| formula | space group | theory | result | lab value |
|---|---|---|---|---|
| Tb4C2N | R-3m | r2SCAN | highest zone-centre vibrational wavenumber excluding the longitudinal-optical (LO) shift 548 cm-1; wavenumber of the softest optical phonon 51 cm-1; rms vibrational wavenumber 274 cm-1 | - |
| Cu₃Ba₂O₅ | No. 65 | r²SCAN+U | highest zone-centre vibrational wavenumber excluding the longitudinal-optical (LO) shift 576 cm-1; strength of the most intense infrared absorption line normalised to the summed strength of all lines 25 %; IR intensity of the strongest mode 1542 km/mol per formula unit; volume-normalized sum of all IR mode intensities 40.37 km/mol per Å³ | - |
| monoclinic Lu₂O₃ | No. 12 | r2SCAN | highest zone-centre vibrational wavenumber excluding the longitudinal-optical (LO) shift 641 cm-1; phonon frequency ω of the strongest Raman-active mode with 120 < ω < 400 cm⁻¹ 294 cm-1; absolute Raman efficiency of the dominant line in the 120–400 cm⁻¹ window 30.5 10⁻⁹ per cm and steradian; area of the most intense Raman band in the 120–400 cm⁻¹ range as a percentage of the full-spectrum area 12 %; total Raman scattering efficiency in the 120–400 cm⁻¹ range (excluding LO modes) 64.9 10⁻⁹ per cm and steradian | Lu2O3 (Ia-3): highest zone-centre phonon = 612 cm⁻¹ (Raman) |
| Mo₅As₄ | No. 87 | r2SCAN | highest zone-centre vibrational wavenumber excluding the longitudinal-optical (LO) shift 323 cm-1 | - |
| PrCaSi₃ | No. 63 | r2SCAN | highest zone-centre vibrational wavenumber excluding the longitudinal-optical (LO) shift 432 cm-1; wavenumber of the softest optical phonon 51 cm-1; ν(Ca) for oscillation in unison with its own images 180 cm-1 | - |
| α-BeSO₄ | - | r2SCAN | highest zone-centre vibrational wavenumber excluding the longitudinal-optical (LO) shift 1145 cm-1; phonon frequency ω of the strongest Raman-active mode with 120 < ω < 400 cm⁻¹ 360 cm-1; absolute Raman efficiency of the dominant line in the 120–400 cm⁻¹ window 24.0 10⁻⁹ per cm and steradian; area of the most intense Raman band in the 120–400 cm⁻¹ range as a percentage of the full-spectrum area 19 %; total Raman scattering efficiency in the 120–400 cm⁻¹ range (excluding LO modes) 28.2 10⁻⁹ per cm and steradian | - |
| Sr2CrO3Cl | P4/nmm | r²SCAN+U | highest zone-centre vibrational wavenumber excluding the longitudinal-optical (LO) shift 668 cm-1; strength of the most intense infrared absorption line normalised to the summed strength of all lines 33 %; IR intensity of the strongest mode 1476 km/mol per formula unit; volume-normalized sum of all IR mode intensities 41.37 km/mol per Å³ | - |
| Li4Ni3Ti5O16 | Cm | r²SCAN+U | highest zone-centre vibrational wavenumber excluding the longitudinal-optical (LO) shift 787 cm-1; strength of the most intense infrared absorption line normalised to the summed strength of all lines 6 %; IR intensity of the strongest mode 1965 km/mol per formula unit; volume-normalized sum of all IR mode intensities 110.24 km/mol per Å³ | - |